Computed values

compound  space group  case  functional  remark  result  measured
Ti3VO8  P-4m2  at 2.5 GPa  GGA-PBE  -  lattice constant a 3.773 Å; c lattice constant 9.521 Å; volumetric mass density 3.951 g/cm³; mean nearest-neighbour distance 1.927 Å; minimum distance from V to its nearest neighbors 1.915 Å; longest V–neighbour distance in the first coordination sphere 1.942 Å  -
rock-salt YBi  Fm-3m  -  MACE-MPA-0 (machine-learned potential)  -  formation energy -0.9 eV per atom  formation enthalpy -44 kcal/mol (NaCl type)
manganous iodide  -  freestanding sheet  GGA-PBE  without LO-TO splitting  maximum zone-center phonon frequency (no LO-TO splitting) 185 cm^-1  -
CoNi  Fd-3m  -  revTPSS  -  electronic density of states near the Fermi level (within about 0.4 eV) 1.093 states/eV per atom; spin polarization near the Fermi level -69.19 %; maximum atom-resolved spin moment 1.635 μ_B  CoNi (Fm-3m): ordered moment 1.8 μB (for Co, neutron diffraction)
YInSc5N7  Cm  +2% biaxial strain in the (001) plane  GLLB-SC  -  calculated minimum direct band gap 2.313 eV  -
PbSnI6  -  freestanding sheet  GGA-PBEsol  -  calculated energy gap 0.9 eV  -
tin(II) oxide  P4/nmm  on the lattice of PbO  r2SCAN+rVV10  -  G_H 19.97 GPa; aggregate Young's modulus Y (VRH) 44.46 GPa; elastic modulus C11 64.90 GPa; elastic modulus C12 53.61 GPa; elastic modulus C13 0.72 GPa  -
FeNiSi2  P2_1  -1.5% biaxial strain in the (001) plane  LDA  -  mean atomic volume 10 Å³/atom  -
alpha-AgF2  Pbca  -  LDA  -  formation energy -1.3 eV per atom  formation enthalpy -354 kJ/mol (298.15 K)
Ti3Ni3Al2  Pm  -1% biaxial strain in the (001) plane  SevenNet-0 (machine-learned potential)  -  ΔE vs. the undeformed cell 1.176 meV/atom; average in-plane normal stress (+ tensile, − compressive) -1.290 GPa  -
silicon(IV) selenide  P3_221  -  MACE-MPA-0 (machine-learned potential)  -  mean atomic volume 26 Å³/atom  SiSe2 (Ibam): volume 28.25 Å³/atom (diffraction)
HfZr2NbO8  Pmm2  -  SCAN  doubtful: it includes the strain energy of another functional's geometry  formation energy -3.5 eV per atom  -
Cr3Mn3Bi2  P-6m2  -  MACE-MPA-0 (machine-learned potential)  -  elastic modulus C44 38.51 GPa  -
vacancy-ordered double perovskite rubidium hexachlorotellurate(IV)  Fm-3m  -  r²SCAN  -  mean atomic volume 30 Å³/atom  volume 29.77 Å³/atom (diffraction)
FeNiB  Ima2  -1.2% uniaxial strain along [010]  GGA-PBEsol  -  mean atomic volume 9 Å³/atom  -
TaWRu6  P4/mmm  -  r²SCAN  -  mean atomic volume 14 Å³/atom  -